Computed values

When AlPO4 (I-4) (-1.5% biaxial strain in the (001) plane) is calculated with r2SCAN, the volume per atom is 15 A^3/atom. In the lab, unstrained AlPO4 (I-4) shows a volume of 12.94 Å³/atom (diffraction).

When Au3CuSn4 (C2/m, #12) is calculated with LDA, the volume per atom is 21 A^3/atom.

We ran PBE on SrCuSb (P6_3/mmc, #194) (+1% strain applied along the [0001] axis) and found that its volume per atom is 27 A^3/atom.

We ran LDA on In4PBi3 (Amm2, #38) and found that its volume per atom is 26 A^3/atom.

We ran PBEsol on Fe2CoNi (P2/m, #10) (-2% strain applied along the [010] axis) and found that its volume per atom is 11 A^3/atom.

We ran r2SCAN on Co2Ni (Cm, #8) (+1% strain applied along the [001] axis) and found that its volume per atom is 11 A^3/atom.

When Na3SbAs2Cl2 (Fmm2) (at 1.5 GPa) is calculated with PBEsol, the volume per atom is 22 A^3/atom.

We ran LDA on PbGe7 (P3m1, #156) and found that its volume per atom is 25 A^3/atom.

We ran r²SCAN+D3(BJ)-ATM on Ti8C5 (R-3m, #166) ((11-20) plane strained biaxially by +0.5%) and found that its volume per atom is 12 A^3/atom.

We ran PET-MAD-S 1.6 (machine-learned potential) on InAlO3 (R32, #155) (+0.75% strain applied along the [1-100] axis) and found that its volume per atom is 11 A^3/atom.

When Mo (Im-3m, #229) is calculated with r2SCAN, the volume per atom is 16 A^3/atom. Experiment gives it a volume of 15.58 Å³/atom (diffraction).

We ran rev-vdW-DF2 on In4NAsSb2 (R3m, #160) and found that its volume per atom is 29 A^3/atom.

When CrMo3O12 (Pm) is calculated with rVV10, the volume per atom is 13 A^3/atom.

When CoAgO4 (Amm2, #38) is calculated with rev-vdW-DF2, the volume per atom is 10 A^3/atom.

When SrSeS (Cc, #9) is calculated with PBE, the volume per atom is 28 A^3/atom.

We ran LDA on B1 InN and found that its volume per atom is 12 A^3/atom. Measurements on InN (P63mc) find a volume of 15.39 Å³/atom (diffraction).

When TmMn4Al8 (I4/mmm, #139) is calculated with PBE, the volume per atom is 15 A^3/atom.

When B3 CaTe is calculated with PBE, the volume per atom is 44 A^3/atom. As measured, CaTe (Fm-3m) has a volume of 31.93 Å³/atom (diffraction).

When As4SSe3I4 (Pm, #6) is calculated with PET-MAD-S 1.6+D3(BJ) (machine-learned potential), the volume per atom is 29 A^3/atom.

When FePdCo2 (I4/mmm, #139) is calculated with PBEsol, the volume per atom is 12 A^3/atom.

When Mo6AlIn (Pm-3, #200) is calculated with PBE, the volume per atom is 16 A^3/atom.

When Zr2MoN3 (P-3m1, #164) ((0001) plane strained biaxially by -2%) is calculated with PBEsol, the volume per atom is 11 A^3/atom.

When SnGe6Si3 (Cm, #8) (-1.2% strain applied along the [100] axis) is calculated with MACE-MPA-0 (machine-learned potential), the volume per atom is 23 A^3/atom.

We ran PBEsol on ZrMnGa2 (Cmmm, #65) and found that its volume per atom is 16 A^3/atom.

When Ba2BiSbO6 (Fm-3m) (+2.4% biaxial strain in the (001) plane) is calculated with PBEsol+D3, the volume per atom is 16 A^3/atom. Measurements on unstrained Ba2BiSbO6 (Fm-3m) find a volume of 15.79 Å³/atom (diffraction).

When WReS2Se2 (P-6m2, #187) is calculated with LDA, the volume per atom is 19 A^3/atom.

We ran EAM (force field) on FeAu4 (R-3m) and found that its volume per atom is 16 A^3/atom.

We ran MACE-MPA-0 (machine-learned potential) on W4GeSi7 (Pm, #6) and found that its volume per atom is 14 A^3/atom.

When SrCaCu2Sb2 (P-3m1, #164) (-2% strain applied along the [0001] axis) is calculated with PET-OMat-S (machine-learned potential), the volume per atom is 25 A^3/atom.

We ran PBEsol on PdRu3SiGe3 (Pm, #6) and found that its volume per atom is 14 A^3/atom.

We ran PET-OMat-S (machine-learned potential) on Zn2SSe (P3m1, #156) and found that its volume per atom is 22 A^3/atom.

When marcasite-type FeSe2 (Pnnm, #58) ((010) plane strained biaxially by +2%) is calculated with WC, the volume per atom is 17 A^3/atom. As measured, unstrained FeSe2 (Pnnm) has a volume of 16.51 Å³/atom (148 K, diffraction).